First-principles data

formula & symmetry & case & method & remark & result & lab value \\
\hline
monoclinic Ag₂GeS₃ & Cc & -0.5% (010) biaxial strain & HSE06 hybrid DFT & - & volume 22.4 Å³/atom & unstrained Ag2GeS3 (Cmc21): volume = 22.06 Å³/atom (diffraction) \\
monoclinic BaMg₂Zn₂ & C2/m & - & DFT (PBEsol) & - & bulk modulus 31 GPa & - \\
cubic Tl₃VSe₄ & I4̄3m & +3% (111) biaxial strain & DFT (PBEsol) & - & volume 28.7 Å³/atom & - \\
tetragonal Zr₂CuZn & P4/mmm & - & HSE12s & - & density of states within about 0.2 eV of the Fermi level 0.887 states/eV per atom; mean Fermi velocity 2.767 10⁵ m/s & - \\
LaIrSb2 & P4/nmm & - & HSE06 hybrid DFT & - & calculated band gap 0.00 eV & - \\
delafossite CuAlO₂ & R3̄m & +2% (101̄0) biaxial strain & r2SCAN meta-GGA & - & strain normal to the (10-10) plane -1.023 % & - \\
cubic ZrCuIn & F4̄3m & - & MACE-MPA-0 (machine-learned potential) & - & shear modulus (Hill average) 45.17 GPa; Young's modulus (Hill average) 116.0 GPa; elastic constant C11 155.7 GPa; elastic constant C12 56.52 GPa; elastic constant C44 42.43 GPa; Poisson's ratio (Hill average) 0.284 & - \\
MgY2Te4 & R-3m & on the lattice of MgBi2Te4 & r2SCAN+rVV10+SOC & - & calculated band gap 1.30 eV & - \\
cubic HfTaMo₂ & Fm3̄m & - & DFT-LDA & - & volume 16.5 Å³/atom & - \\
CaWSeO3 & P1 & - & optB88-vdW & doubtful: the cell and its end members may not have kept one structure & energy of mixing from CaWO4 and CaWSe4 in the I41/a structure 122.4 meV/atom & - \\
Sr2SF2 & P-3m1 & - & DFT (PBEsol) & - & static dielectric constant 8.6 & - \\
Rb3WO3F3 & R3 & - & HSE06+BSE & - & binding energy of the lowest direct exciton 3.289 eV; energy of the lowest bright exciton 4.325 eV; refractive index at 589 nm with excitons 1.675 & - \\
CsCl-type PdAl & - & -1.2% (001) biaxial strain & PET-MAD-S 1.6 (machine-learned potential) & - & lowest optical phonon at the zone centre (negative if imaginary) 240.1 cm⁻¹ & - \\
MoCoP & P-62m & - & TPSS & - & density of states within about 0.2 eV of the Fermi level 0.676 states/eV per atom & - \\
orthorhombic NiAgCu₃ & Imm2 & +1.5% (001) biaxial strain & HSE06 hybrid DFT & - & volume 12.9 Å³/atom & - \\
rhombohedral In₂SnS & R3̄m & - & DFT (PBEsol) & - & elastic Debye temperature 141.3 K & - \\
monoclinic Li₂LuYSe₄ & P2/m & - & r2SCAN meta-GGA & - & volume 22.7 Å³/atom & - \\
tetragonal Ti₂TaZn & P4/mmm & - & DFT (PBEsol) & - & resistivity times mean free path, ρλ (in the basal plane) 6.026 10⁻¹⁶ Ω m²; resistivity times mean free path, ρλ (along c) 12.96 10⁻¹⁶ Ω m² & - \\
rhombohedral RhO₂ & R3̄m & - & PBEsol+DMFT & - & largest lasting moment of a d shell in the paramagnet 0.244 μB; largest instantaneous moment of a d shell 1.363 μB; mass enhancement of the quasiparticles 1.240 & - \\
BaCaAg2P2 & P-3m1 & - & PET-OMAD-S (machine-learned potential) & - & volume 22.4 Å³/atom & - \\
Zr6Cr3CuIr2 & Cmmm & - & HSE06 hybrid DFT & doubtful & volume 18.1 Å³/atom & - \\
tetragonal MgTe & P4₂/mnm & at a pressure of 1.5 GPa & DFT-LDA & without LO-TO splitting & highest zone-center phonon 287 cm-1 & - \\
orthorhombic ZrPtAg₂ & Cmcm & in the ZrPtPd₂ lattice & DFT (PBEsol) & - & calculated band gap 0.00 eV & - \\
trigonal SnHg₂ZnTe₄ & P3m1 & - & HSE06 hybrid DFT & - & volume 36.0 Å³/atom & - \\